Simulation summary

tetragonal DyIrSi$_{3}$ (I4mm), uniaxial [100] strain of -1% by PBEsol → mean atomic volume 17 A^3/atom
monoclinic HfZr$_{2}$TiO$_{8}$ (Pm), +2% (001) biaxial strain by r2SCAN → mean atomic volume 20 A^3/atom
ZrAu4 (I4/m) by PBEsol → mean atomic volume 18 A^3/atom
orthorhombic Pt$_{4}$ZnCuAl$_{2}$ (Cmmm) by HSE06 → mean atomic volume 14 A^3/atom
rhombohedral Mn$_{5}$SSe$_{3}$Te (R3m) by PBEsol (remark: not the ground state) → mean atomic volume 25 A^3/atom
orthorhombic La$_{3}$YBi$_{4}$ (Cmmm) by r2SCAN+SOC → mean atomic volume 35 A^3/atom
rhombohedral SrCa$_{3}$Rh$_{6}$Mg$_{2}$ (R3m) by PBEsol → mean atomic volume 19 A^3/atom
VH4O2Br2 (C2/m) by SevenNet-0 (machine-learned potential) (remark: not the ground state; doubtful: it relaxed to a cell whose proportions differ from the given one's by over 8%) → mean atomic volume 16 A^3/atom
tetragonal PtS by WC → mean atomic volume 18 A^3/atom [experimental value: volume = 18.36 Å³/atom (diffraction)]
SiSbTe3 (R-3, no. 148) by r2SCAN+D3(BJ) → mean atomic volume 32 A^3/atom
beta-WB, uniaxial [001] strain of +0.5% by PET-MAD-S 1.6 (machine-learned potential) → mean atomic volume 10 A^3/atom [experimental value: unstrained WB (I41/amd): volume = 10.27 Å³/atom (diffraction)]
cubic Ba$_{2}$TlTaO$_{6}$ (Fm$\bar{3}$m) by BEEF-vdW → mean atomic volume 16 A^3/atom
cubic PtAgZn$_{2}$ (Fm$\bar{3}$m) by HSE06 → mean atomic volume 15 A^3/atom
KRb2F3 (I4/mmm, no. 139) by r2SCAN → mean atomic volume 29 A^3/atom
CuAl2-type Ta$_{2}$Ni (I4/mcm), -1% (100) biaxial strain by HSE06 → mean atomic volume 15 A^3/atom [experimental value: unstrained Ta2Ni (I4/mcm): volume = 15.55 Å³/atom (diffraction)]
orthorhombic LaPtSi (Fdd2) by SCAN+rVV10 → mean atomic volume 22 A^3/atom
orthorhombic Ta$_{2}$Nb$_{2}$CN$_{3}$ (Pmm2) by vdW-DF-cx → mean atomic volume 11 A^3/atom
monoclinic Pb$_{3}$Sn$_{3}$SeS$_{5}$ (Cm) by MACE-MPA-0 (machine-learned potential) → mean atomic volume 28 A^3/atom
InSnIBr2 (C2/m) by r2SCAN+SOC → mean atomic volume 39 A^3/atom
cubic Y$_{3}$NiAl$_{4}$ (Im$\bar{3}$m) by LDA → mean atomic volume 20 A^3/atom
monoclinic ZrMo$_{2}$O$_{8}$ (C2/c) by PET-MAD-S 1.6 (machine-learned potential) → mean atomic volume 13 A^3/atom [experimental value: volume = 13.00 Å³/atom (diffraction)]
orthorhombic Ti$_{3}$InC (Cmmm) by r2SCAN → mean atomic volume 16 A^3/atom
tetragonal CoNi$_{2}$Ga$_{3}$ (P4/mmm), under an applied pressure of 8 GPa by AM05 → mean atomic volume 11 A^3/atom
trigonal Pt$_{3}$Ag$_{2}$Cu (P$\bar{3}$m1) by HSEsol → mean atomic volume 15 A^3/atom
monoclinic YClBr$_{2}$ (C2/m), +0.75% (001) biaxial strain by LDA → mean atomic volume 32 A^3/atom
RbKZrF6 (P312) by PET-MAD-S 1.6 (machine-learned potential) → mean atomic volume 21 A^3/atom
monoclinic CdHgZn$_{2}$S$_{4}$ (Cm), under an applied pressure of 6 GPa by Stillinger-Weber (force field) → mean atomic volume 21 A^3/atom
monoclinic Ca$_{3}$HfZr$_{2}$Sb$_{6}$ (Cm) by PBEsol → mean atomic volume 27 A^3/atom
orthorhombic LaPd$_{4}$Zn (Cmmm) by SCAN+rVV10 → mean atomic volume 18 A^3/atom
tetragonal NiCu$_{4}$ (I4/m), -1.2% (001) biaxial strain by optPBE-vdW → mean atomic volume 12 A^3/atom
PbMgCd2TeSSe2 (P1, #1) by PBEsol → mean atomic volume 29 A^3/atom
tetragonal Ta$_{8}$Ge$_{3}$C (P422) by MACE-MPA-0 (machine-learned potential) → mean atomic volume 16 A^3/atom